Calculated properties

SrGa2O4 [P6322] by G₀W₀@r²SCAN -> bandgap calculated with G0W0 5.27 eV [measured: SrGa2O4 (phase not stated): optical gap 4.7 eV (optical absorption)]
Cs2MnS2 [Ibam] by DFT-HSE06 -> computed E_g (direct) 3.61 eV, computed band gap in the presence of spin-orbit coupling 3.40 eV
Pb2TeCl2 [Pnma] by r²SCAN+rVV10 -> net spin moment 0.00 μ_B/atom
Cu2ZnIn2S5 [Cm], neutral vacancy on the zinc sublattice by DFT-r2SCAN -> change in total supercell magnetisation on introducing a vacancy 0.49 μB
CdSb4Te7 [P-3m1] by DFT-HSE06 -> computed band gap 0.32 eV
Cd3BeSe4 [P-43m] by r²SCAN+rVV10 -> computed E_g (direct) 1.63 eV
BiCuP2S6 [R-3], (0001) slab by the study of adsorption in HSE06+D4 (starting from r²SCAN+rVV10's structures) -> hydrogen adsorption energy E_ads at the HSE06-D4 level 1.28 eV
HgGaAlS4 [I-4] by DFT-r2SCAN -> crystal density 4.42 g/cm3, E_hull (compound itself excluded from the hull) 2 meV atom⁻¹, cohesive energy of the solid 3.50 eV/atom
FeSi-type RhGe, (100) slab by DFT-r2SCAN -> work function 4.57 eV
BaZn(CO3)F2 [P63/m] by DFT-r2SCAN -> modulus of rigidity (G) 35 GPa, Young's modulus 90 GPa
α-K2ZnBr4 by r²SCAN+rVV10 -> volume per atom 31.9 Å³ per atom [measured: volume 33.26 Å³/atom (291 K, diffraction)]
TbSnGe [Cmcm], (041) slab by DFT-r2SCAN -> work function 4.32 eV
Mg8V5O16 [P-1] by DFT-r2SCAN -> modulus of rigidity (G) 102 GPa, Young's modulus 249 GPa
Sc5Co [C2/m] by DFT-r2SCAN -> modulus of rigidity (G) 38 GPa, Young's modulus 95 GPa
FeMoO4 [P2/c] by r²SCAN+U -> E_f -1.85 eV/atom [measured: FeMoO4 (phase not stated): formation enthalpy -1075 kJ/mol, or -1.8569 eV/atom (298 K)]
Sr10Bi4O3 [I4/mmm] by DFT-r2SCAN -> modulus of rigidity (G) 20 GPa, Young's modulus 52 GPa
Sc3SiSe2 [Immm] by DFT-r2SCAN -> net spin moment 0.00 μ_B/atom
Ca26CuF54 [Immm] by DFT-r2SCAN -> volume per atom 13.3 Å³ per atom
LiHfON [I41md] by DFT-HSE06 -> computed E_g (direct) 4.19 eV, computed band gap in the presence of spin-orbit coupling 3.75 eV
HfNb5C4 [C2/m] by DFT-r2SCAN -> modulus of rigidity (G) 116 GPa, Young's modulus 299 GPa
CuSbS3 [R-3], neutral S vacancy, S-rich by HSE06+D3 -> defect formation enthalpy ΔH_f 1.85 eV
Pb2OF2 [P42/nmc] by r²SCAN+rVV10 -> compression modulus 38 GPa
BaLa2O4 [Fd-3m], strontium on the lanthanum site by r²SCAN, against HSE06's band edges -> acceptor ionization energy 0.82 eV, deepest defect level measured from the nearest band edge 0.82 eV
Nb4WSi3 [I4/mcm] by DFT-r2SCAN -> crystal density 8.50 g/cm3, E_hull (compound itself excluded from the hull) -7 meV atom⁻¹, cohesive energy of the solid 6.60 eV/atom, density of states at the Fermi energy 0.64 per eV per atom
Pd2Ag3 [R-3m] by DFT-r2SCAN -> volume per atom 16.2 Å³ per atom
Ba2Ag2Se3 [R-3m] by r²SCAN+rVV10 -> crystal density 5.95 g/cm3, E_hull (compound itself excluded from the hull) 16 meV atom⁻¹, cohesive energy of the solid 4.10 eV/atom
NiAgSn2 [P-3m1] by r²SCAN+rVV10 -> compression modulus 95 GPa
YTiPt6 [P4/mmm] by DFT-r2SCAN -> crystal density 16.84 g/cm3, E_hull (compound itself excluded from the hull) -3 meV atom⁻¹, cohesive energy of the solid 6.34 eV/atom, density of states at the Fermi energy 0.42 per eV per atom
YCuSe2 [P21/c], (110) surface by DFT-r2SCAN -> specific surface energy 0.56 J/m^2
AgZn2InO4 [I-42m] by DFT-r2SCAN -> net spin moment 0.00 μ_B/atom
MnCo3 [Fm-3m], (331) slab by DFT-r2SCAN -> work function 4.45 eV
In2HfS3 [P21/m] by DFT-HSE06 -> computed band gap 0.56 eV